According to HSE03, RhIn₂ (space group I4/mcm) has a volume of 20 Å³/atom.
According to optB86b-vdW, InAl2AsSb2 (space group P3m1) has a volume of 29 Å³/atom.
At the LDA level, magnesium hafnate (space group R3̄) (remark: doubtful) shows a harmonic average of the effective mass of holes over crystal directions of 2.058 m0.
At the HSE06+D3 level, hafnium trisulfide (space group P2₁/m) ([010] axis strained uniaxially by +4.5%) shows a volume of 21 Å³/atom.
At the AM05 level, YAlSi (space group P6̄2m) (remark: doubtful: it includes the strain energy of another functional's geometry) shows a heat of formation of -0.6 eV atom⁻¹.
At the BEEF-vdW level, Mg₄Cu₂In (space group R3̄m) shows a theoretical electronic band gap of 0.0 eV.
According to PBEsol, rhombohedral double perovskite Ba₂BiTaO₆ has a theoretical direct gap Eg,dir of 2.488 eV. In the lab, Ba2BiTaO6 (R-3) shows a band gap of 3.2 eV (film, 40 nm, optical absorption).
At the PBEsol level, chalcopyrite CuBSe₂ shows a volume of 17 Å³/atom.
At the r²SCAN level, In₅PSb₄ (space group I4̄) (remark: without LO-TO splitting) shows a highest Γ-point phonon frequency of 295 cm⁻¹.
According to MGGAC, Be2HgZnS4 (space group P3m1) has a theoretical electronic band gap of 2.0 eV.
According to AFQMC, Si₂Se₃O (space group C2) has an E_coh of 4.380 eV atom⁻¹.
At the PBEsol level, Rb₂NaBeF₆ (space group Fm3̄m) (remark: without LO-TO splitting) shows a highest Γ-point phonon frequency of 429 cm⁻¹.